First-principles data

Rb2CO3 (P63/mcm) was studied in DFT-r2SCAN, where its calculated smallest direct gap equals 4.504 eV. Neutral V_Nb in NbP (I4_1md, No. 109) (36-atom cell, P-rich growth conditions) was studied in PET-OMAD-S (machine-learned potential), where its defect formation energy equals 1.7 eV. Zn_Al in Al2Si (I4/mmm, No. 139) (1 in every 18 substituted) was studied in MACE-MPA-0 (machine-learned potential), where its substitution energy equals 0.1 eV. CNNbTa (Cm, No. 8) was studied in MACE-MPA-0 (machine-learned potential), where its bulk modulus equals 314 GPa. Sb_Sn (site 2 of 2) in GeO8Sn3 (Immm, No. 71) (1 in every 6 substituted) was studied in DFT-PBEsol, where its lattice constant a equals 6.313 Å, its lattice constant b equals 6.673 Å, its lattice constant c equals 6.661 Å, its mean distance from the doped site to its 6 nearest neighbours equals 2.054 Å and its change in volume per atom equals 1.555 %. Within PET-MAD-S 1.6+D3(BJ) (machine-learned potential), a two-dimensional (2D) nanosheet of BiF2N2Sb (C2/c, No. 15) (1 monolayer) is found to have a cleavage energy of 0.5 J/m². A two-dimensional (2D) nanosheet of Mo2S6W (Cm, No. 8) (4 layers thick) was studied in HSE06@PBE, where its calculated smallest direct gap equals 1.443 eV. Cs2O7Pb2Sn2 (P-3, No. 147) was studied in MACE-MPA-0 (machine-learned potential), where its bulk modulus equals 25 GPa. Within EAM (force field), Cu3Ni (Pm-3m) is found to have a bulk modulus of 148 GPa. Within DFT-PBE, O3Ru2 (C2/c, No. 15) is found to have a density of states within about 0.4 eV of the Fermi level of 0.492 states/eV per atom, a shear modulus (Hill average) of 99.58 GPa and a Young's modulus (Hill average) of 263.5 GPa. Within DFT-PBEsol, CSnTeZn (11-20) (R3m, No. 160) (7.6 Å thick) is found to have a surface energy of 0.6 J/m². Within r2SCAN+D3(BJ)-ATM, Ag_Sn in Ge2O6Sn (C2, No. 5) (1 in every 4 substituted) is found to have a net spin moment of the cell of 1 μB and a largest spin moment on one atom of 0.318 μB. WMoSe4 (Pmma) was studied in DFT-HSE06, where its calculated band gap equals 1.3 eV. In the lab, Mo0.5W0.5Se2 (monolayer, P63/mmc) shows an optical gap of 1.57 eV (monolayer, 300 K, photoluminescence). Within PET-OMat-S (machine-learned potential), Zn_Al (next to 4 P) in Al2AsP (P-4m2, No. 115) (1 in every 16 substituted) is found to have a substitution energy of 1.1 eV. AlAs3GaIn (11-20) (P3m1, No. 156) (10.4 Å thick) was studied in DFT-HSE06, where its calculated smallest direct gap equals 1.678 eV. Within DFT-r2SCAN, a (10-10) film of Ta2C (about 8 Å thick, with V for the outermost Ta) (remark: doubtful: differences from other cells or methods may come from unequal k-meshes, smearings or other settings) is found to have a largest spin moment on one atom of 1.294 μB. Within DFT-PBEsol, a sheet of SnGeTe4 (remark: doubtful) is found to have a work function of 5.0 eV. Ni (110) (Fm-3m, No. 225) (7.3 Å thick) was studied in DFT-PBEsol, where its surface energy equals 2.7 J/m². Measurements on Ni (Fm-3m) find a mean surface energy of 2.385 J/m² (high temperature, printed temperature unit doubtful). Si3H (P-3m1) was studied in WC (remark: doubtful: it includes the strain energy of another functional's geometry), where its energy of formation equals 0.0 eV per atom. C11b CuHf2 (biaxially strained by -0.8% in the (001) plane) was studied in DFT-PBEsol, where its density of states within about 0.4 eV of the Fermi level equals 0.579 states/eV per atom. P_As (next to 1 As, 2 Ni and 1 Pt) in As4NiPt (P2_1/c, No. 14) (1 in every 16 substituted) was studied in DFT-PBE (remark: doubtful: it includes the strain energy of another functional's geometry), where its substitution energy equals -0.1 eV. 4H-CSi (10-10) (P6_3mc, No. 186) (5.3 Å film with H-terminated surfaces) was studied in HSE06@PBE, where its calculated band gap equals 4.2 eV. In experiments on bulk CSi (4H, P63mc), the band gap is 3.2 eV (298 K). Neutral V_Pt in A15 Cr3Pt (cell size N_atoms = 32) was studied in AM05 (remark: doubtful), where its net spin moment of the cell equals 0.069 μB. Within DFT-PBE, the (110) surface of Hf3CN2 (I4/mmm) (4.6 Å film) is found to have a surface energy of 1.7 J/m².